Computed values

Al₂Te₅ (Cmc2₁, #36) was studied in PET-OMat-S+D3(BJ) (machine-learned potential) (remark: without LO-TO splitting), where its highest-frequency Γ mode without LO–TO splitting equals 375 cm^-1.

Within GGA-PBEsol, AuRhSe₂ (R3̄m, #166) (remark: without LO-TO splitting) is found to have a highest-frequency Γ mode without LO–TO splitting of 289 cm^-1.

Within r²SCAN, BaTiNb₂O₈ (P3̄m1, #164) (+1.5% uniaxial strain along [11-20]) (remark: without LO-TO splitting) is found to have a highest-frequency Γ mode without LO–TO splitting of 955 cm^-1.

Within PET-OMat-S (machine-learned potential), Ni2Ga2Sn (P-3m1) (remark: without LO-TO splitting) is found to have a highest-frequency Γ mode without LO–TO splitting of 259 cm^-1.

KPt₂Se₃ (R3̄m, #166) was studied in r²SCAN (remark: without LO-TO splitting), where its highest-frequency Γ mode without LO–TO splitting equals 225 cm^-1.

Within GGA-PBEsol, KLiTe (Pnma) (remark: without LO-TO splitting) is found to have a highest-frequency Γ mode without LO–TO splitting of 299 cm^-1.

Within PET-OMAD-S (machine-learned potential), rock-salt MgSe (Fm-3m) (remark: without LO-TO splitting) is found to have a highest-frequency Γ mode without LO–TO splitting of 189 cm^-1.

Within GGA-PBEsol, ScZrSi₄ (F4̄3m, #216) (remark: without LO-TO splitting) is found to have a highest-frequency Γ mode without LO–TO splitting of 420 cm^-1.

Within r2SCAN+D3(BJ), Hf₂SnS₅Se (P3m1, #156) (remark: without LO-TO splitting) is found to have a highest-frequency Γ mode without LO–TO splitting of 359 cm^-1.

Within r²SCAN, InGaAl₂N₄ (P3m1, #156) (remark: without LO-TO splitting) is found to have a highest-frequency Γ mode without LO–TO splitting of 806 cm^-1.

Within GGA-PBEsol, cesium lead iodide (Cmcm, #63) (remark: without LO-TO splitting) is found to have a highest-frequency Γ mode without LO–TO splitting of 107 cm^-1.

sanmartinite (zinc tungstate) (+2% uniaxial strain along [010], other dimensions held) was studied in GGA-PBEsol (remark: without LO-TO splitting), where its highest-frequency Γ mode without LO–TO splitting equals 869 cm^-1. In experiments on unstrained ZnWO4 (wolframite, monoclinic, P2/c), the highest zone-centre phonon is 908 cm⁻¹ (powder, 300 K, Raman scattering).

Within HSE, Y₄HfZrN₆ (C2/m, #12) (-3.6% biaxial strain in the (001) plane) (remark: without LO-TO splitting) is found to have a highest-frequency Γ mode without LO–TO splitting of 618 cm^-1.

In₃GaSe₃S (Cm, #8) (at 6 GPa) was studied in HSE06+D3(BJ) (remark: without LO-TO splitting), where its highest-frequency Γ mode without LO–TO splitting equals 327 cm^-1.

KGaPH (P3m1) was studied in DFT-LDA (remark: without LO-TO splitting), where its highest-frequency Γ mode without LO–TO splitting equals 1617 cm^-1.

Within HSE, La₃YBi₄ (Cmmm, #65) (+4.5% shear strain between [100] and [001]) (remark: without LO-TO splitting) is found to have a highest-frequency Γ mode without LO–TO splitting of 155 cm^-1.